DFT results

Formula	Symmetry	Case	Theory	Remark	Result	experiment
BaSeO3	P21/m	-	PBEsol	-	static relative permittivity 11	-
ZrSi5N8	I-4	+0.75% biaxial strain in the (001) plane	HSE06@PBE	-	calculated band gap 4.8 eV	-
MoO3	#221	-	PBE	doubtful	cell volume per atom 14 Å^3/atom	MoO3 (Pnma): volume 12.69 Å³/atom (diffraction)
Pb8HgAu	#21	-	MACE-MPA-0 (machine-learned potential)	-	cell volume per atom 31 Å^3/atom	-